Computed values

| crystal | space group | system | lab value | functional | remark | result |
|---|---|---|---|---|---|---|
| Mn5GaN2 | Cmmm, No. 65 | (100)-oriented surface | - | r2SCAN | - | work function Φ 3.90 eV |
| Y4ZrN5 | I4/m, No. 87 | - | - | r2SCAN | - | density ρ 6.13 g cm⁻³; decomposition energy (negative if stable) 9 meV per atom; energy of cohesion 6.58 eV/atom; DOS at the Fermi level 0.15 per eV per atom |
| Al3H4F5 | C2/c, No. 15 | - | - | r2SCAN | - | self-trapping energy EST of a hole 1.19 eV; ε_STH − ε_VBM 3.90 eV |
| Ti3Ge2N2 | P63/mmc, No. 194 | - | - | r2SCAN | - | shear modulus of elasticity 110 GPa; Young's modulus 275 GPa |
| BaAl2O(BO3)2 | Cmcm | - | - | r2SCAN | - | density ρ 3.32 g cm⁻³; decomposition energy (negative if stable) 67 meV per atom; energy of cohesion 6.47 eV/atom |
| MgBe2(PO4)2 | P-3c1, No. 165 | - | - | r2SCAN | - | mean atomic volume 10.1 Å3/atom |
| LiAgMgZn3Al2O8 | P1, No. 1 | - | - | r2SCAN | - | E_f -2.22 eV/atom |
| CdBe4Te5 | Imm2, No. 44 | - | - | G0W0 with spin-orbit coupling | - | computed electronic band gap 2.56 eV |
| Ba2O | P4/nmm | - | - | r2SCAN+rVV10 | - | bulk elastic modulus 19 GPa |
| Ac3O4 | P-3m1, No. 164 | (01-12)-oriented surface | - | PBEsol | - | surface energy γ 0.65 J/m^2 |
| TmAg3Cl6 | R-3, No. 148 | (0001)-oriented surface | - | r2SCAN | 4f levels left out | VBM depth below vacuum 7.13 eV |
| GeO2 | Pbcn | - | GeO2 (P42/mnm): volume = 9.22 Å³/atom (diffraction) | r2SCAN | - | mean atomic volume 9.3 Å3/atom |
| Li4V2O7 | P212121, No. 19 | - | - | r2SCAN | - | mean atomic volume 12.2 Å3/atom |
| LiTi16Ta5C14O9 | P31m | - | - | r2SCAN | - | computed electronic band gap 0.00 eV |
| Fe2Pd7 | C2/m | - | - | r2SCAN | - | density ρ 10.93 g cm⁻³; decomposition energy (negative if stable) 19 meV per atom; energy of cohesion 4.36 eV/atom; DOS at the Fermi level 0.70 per eV per atom |
| NiZnAl2 | Fm-3m, No. 225 | (311)-oriented surface, no spin | - | r2SCAN | - | surface energy γ 0.54 J/m^2 |